First-principles data

| Crystal | Symmetry | System | Theory | Volume [Å³ per atom] | experiment |
|---|---|---|---|---|---|
| Ga2InPAs2 | P3m1, trigonal | - | DFT-r2SCAN | 23.7 | - |
| neptunium dioxide (NpO2) | Fm-3m, cubic | - | DFT-r2SCAN | 13.3 | volume = 13.37 Å³/atom (diffraction) |
| Nb2Rh2TlSb | I-42d | - | MS0 | 19.4 | - |
| MgHgSe2 | C2/m | - | DFT-PBEsol | 21.8 | - |
| Ta4Mo3 | I4/mmm, tetragonal | -2% axial strain in the [100] direction | EAM (force field) | 16.8 | - |
| CaMgNiGa2 | P4/mmm, tetragonal | - | DFT-PBEsol | 19.7 | - |
| Rh7Ag | Fm-3m | +2.4% biaxial strain in the (001) plane | vdW-DF3-opt2 | 14.5 | - |
| Cs2Te5 | C2/m, monoclinic | - | PET-OMAD-S (machine-learned potential) | 39.7 | - |